## sodium fluoride NaF in P6_3/mmc
GW (G0W0@PBE) results
calculated Eg (direct): 10.12 eV
measured: NaF (Fm-3m): band gap 11.5 eV

## BiPSe4 in Cmcm
DFT-PBEsol results
calculated Eg (direct): 0.183 eV

## cadmium tin oxide CdSnO2 in P4mm
PBEsol0 results
calculated Eg (direct): 2.244 eV

## rock-salt CaSe
TASK results
calculated Eg (direct): 4.319 eV
measured: smallest direct gap 4.9 eV

## bismuth sulfide Bi2S3, 2D sheet, with the lattice vectors of Bi2Se3
LDA+SOC results
calculated Eg (direct): 0.991 eV

## scandium aluminum indium nitride Sc2AlIn3N6 in P2/m
hybrid DFT (HSE06) results
calculated Eg (direct): 2.270 eV

## C2GePb in P-4m2, -2% uniaxial strain parallel to [110]
DFT-PBEsol results
calculated Eg (direct): 0.394 eV

## GeSi2 in P3m1
HSEsol results
calculated Eg (direct): 1.891 eV

## layered alpha-AlLiO2, -1.2% isotropic strain within the (0001) plane
HSE06@PBE results
calculated Eg (direct): 8.662 eV

## potassium tantalum niobium oxide K2TaNbO6 in Fm-3m
vdW-DF-cx results
calculated Eg (direct): 1.727 eV

## W3MoS3Se5 in P3m1, -3.6% biaxial strain in the (0001) plane
HSE06@PBE results
calculated Eg (direct): 1.606 eV

## theta-Al2O3, +2% isotropic strain within the (001) plane
HSE06@PBE results
calculated Eg (direct): 6.174 eV
measured: unstrained Al2O3 (R-3c): band gap 8.8 eV

## AsLi2S4Sc in C2/m
hybrid DFT (HSE06) results
calculated Eg (direct): 2.581 eV

## gallium aluminum oxide GaAlO3 in R3c
HSE06@PBE results
calculated Eg (direct): 5.389 eV
measured: GaAlO3 (alloy, R-3c): band gap 6.45 eV (film, XPS energy-loss onset)

## ZrSe2 in I41/amd
r2SCAN+rVV10 results
remark: doubtful: the gap is so narrow that the bands may be crossed or inverted
calculated Eg (direct): 0.418 eV
measured: ZrSe2 (P-3m1): smallest direct gap 1.61 eV

## AgSbS2 in R-3m
DFT-PBE results
remark: doubtful: the gap is so narrow that the bands may be crossed or inverted
calculated Eg (direct): 0.906 eV
measured: AgSbS2 (miargyrite, monoclinic, Cc): band gap 1.72 eV (powder, diffuse reflectance spectroscopy)

## α-N4Si3, +1% isotropic strain within the (0001) plane
HSE06@PBE results
calculated Eg (direct): 5.988 eV
measured: unstrained N4Si3 (P31c): optical gap 5.6 eV (powder, diffuse reflectance edge)

## barium strontium zirconium oxide BaSrZr2O6 in Amm2
PBE0@PBE results
calculated Eg (direct): 6.175 eV

## strontium scandium hafnium oxide SrSc2HfO6 in Pmc2_1
hybrid DFT (HSE06) results
calculated Eg (direct): 5.806 eV

## lithium bismuth oxide LiBiO3 in R-3, with the lattice vectors of LiNbO3
PBE0@PBE results
calculated Eg (direct): 3.713 eV
measured: unstrained LiBiO3 (Pccn): optical gap 1.8 eV (diffuse reflectance)

## orthorhombic ZnGeN2 in Pna21
DFT-PBE results
calculated Eg (direct): 1.644 eV
measured: band gap 3.3 eV (approximate value)

## hafnium zirconium titanium oxide HfZrTi2O8 in Pm, +0.75% uniaxial strain parallel to [010]
DFT-PBEsol results
calculated Eg (direct): 3.038 eV

## TiSnSi2O8 in Immm
DFT-PBE results
calculated Eg (direct): 1.933 eV

## cubic AlLaO3
rSCAN results
calculated Eg (direct): 4.152 eV
measured: AlLaO3 (R-3c): band gap 5.6 eV (single crystal, optical measurement)

## lithium arsenide Li2As3 in C2/m
GW (G0W0@PBE) results
calculated Eg (direct): 1.041 eV

## AlAsGa2P2 in P3m1
GW (G0W0@PBE) results
calculated Eg (direct): 2.207 eV

## magnesium zinc aluminum oxide MgZnAl4O8 in F-43m, +3.6% isotropic strain within the (001) plane
DFT-PBE results
calculated Eg (direct): 4.117 eV

## O2Te in Pmc2_1
HSE06@PBE results
calculated Eg (direct): 4.407 eV
measured: O2Te (alpha-O2Te (paratellurite), P41212): smallest direct gap 3.79 eV (powder, diffuse reflectance spectroscopy)

## SnSiO4 in P2
RPBE results
calculated Eg (direct): 2.943 eV

## K3Ca2SbO6 in Fddd, -1.2% uniaxial strain along [010]
DFT-PBEsol results
calculated Eg (direct): 2.944 eV

## tungsten molybdenum oxide WMoO6 in Amm2, +2% isotropic strain within the (001) plane
DFT-PBEsol results
calculated Eg (direct): 1.235 eV

## barium strontium titanium oxide BaSrTi2O6 in P4/mmm, (001) plane strained biaxially by +3%, remaining dimensions unchanged
DFT (r2SCAN) results
calculated Eg (direct): 2.151 eV
measured: BaSrTi2O6 (alloy, Pm-3m): smallest direct gap 3.96 eV (film, optical transmittance)